Computed values

1. LaAsSe (C2/m): HSE06 hybrid DFT calculated direct band gap 0.90 eV, calculated SOC-corrected band gap 0.86 eV
2. hexagonal YVO3 (P63mc): r²SCAN+U calculated direct band gap 0.88 eV [observed: YVO3 (perovskite, Pnma): band gap 1.7 eV (single crystal, RIXS at O K edge)]
3. orthorhombic GeNbO4 (Pna21), ISPIN = 1: r2SCAN meta-GGA calculated direct band gap 2.14 eV
4. tetragonal Ca6ScBi3N2 (I4/mmm), ISPIN = 1: r²SCAN+rVV10 calculated direct band gap 0.13 eV
5. zinc-blende InAs (F-43m): HSE06 hybrid DFT calculated direct band gap 0.43 eV [observed: band gap 0.35 eV (bulk)]
6. triclinic Y3TiO6 (P-1): r²SCAN+U calculated direct band gap 1.71 eV
7. triclinic PdGa2O5 (P-1): r2SCAN meta-GGA calculated direct band gap 1.61 eV
8. rhombohedral SrAg2F4 (R-3m): HSE06 hybrid DFT calculated direct band gap 3.21 eV, calculated SOC-corrected band gap 2.90 eV
9. Ge (I-42d): HSE06 hybrid DFT calculated direct band gap 0.95 eV
10. orthorhombic CuScSnS3 (Cmc21): r²SCAN+rVV10 calculated direct band gap 1.47 eV
11. tetragonal Mn13O16(PO4)2 (I4122): r²SCAN+U calculated direct band gap 0.51 eV
12. rhombohedral RhSiSe3Cl (R-3): r²SCAN+rVV10 calculated direct band gap 1.55 eV
13. La2BiS5 (P-1): r²SCAN+rVV10 calculated direct band gap 1.29 eV
14. BiPaO4 (I41/amd): HSE06 hybrid DFT calculated direct band gap 3.78 eV, crystal density 10.35 g/cc, formation energy with respect to competing phases 20 meV atom⁻¹
15. Y2Ti2O7 (C2/m): HSE06 hybrid DFT calculated direct band gap 5.74 eV
16. Co3AsO6 (R3): r²SCAN+U calculated direct band gap 2.72 eV
17. CuFe2GeC2O4F12 (C2/m): HSE06 hybrid DFT calculated direct band gap 4.46 eV
18. CrWN2 (Amm2): HSE06 hybrid DFT calculated direct band gap 0.06 eV
19. rhombohedral GaNbMoO7 (R3): r²SCAN+rVV10 calculated direct band gap 4.21 eV
20. Bi4TeS5 (Pmc21): r²SCAN+rVV10 calculated direct band gap 1.38 eV
21. tetragonal TiSn2O4 (P42/mbc), ISPIN = 1: r²SCAN+rVV10 calculated direct band gap 1.23 eV [observed: TiSn2O4 (P42/mbc): band gap 1.5 eV (powder, surface photovoltage spectroscopy)]
22. monoclinic Ta4Nb2O15 (C2/m): r2SCAN meta-GGA calculated direct band gap 3.23 eV
23. trigonal BiGeSbO6 (P312): HSE06 hybrid DFT calculated direct band gap 4.18 eV
24. monoclinic ScV2O6 (Cm): HSE06 hybrid DFT calculated direct band gap 2.15 eV, crystal density 3.29 g/cc, formation energy with respect to competing phases 27 meV atom⁻¹
25. Li2GeS3 (Cc): r²SCANh calculated direct band gap 3.16 eV, crystal density 2.51 g/cc, formation energy with respect to competing phases -19 meV atom⁻¹
26. monoclinic InHfSbS5 (P21/m): r²SCAN+rVV10 calculated direct band gap 1.45 eV
27. orthorhombic KAl23O34 (Amm2): HSE06 hybrid DFT calculated direct band gap 3.41 eV, crystal density 3.24 g/cc, formation energy with respect to competing phases 56 meV atom⁻¹
28. LaYCrO6 (P1): r2SCAN meta-GGA calculated direct band gap 2.46 eV
29. monoclinic AsSe (C2/m): r²SCAN+rVV10 calculated direct band gap 0.21 eV
30. monoclinic Ca2Al5F19 (C2/m): HSE06 hybrid DFT calculated direct band gap 9.35 eV
31. monoclinic LiCuO2 (C2/m): r²SCAN+U calculated direct band gap 1.31 eV
32. triclinic SrAcFeTaO6 (P1): r²SCAN+U calculated direct band gap 2.43 eV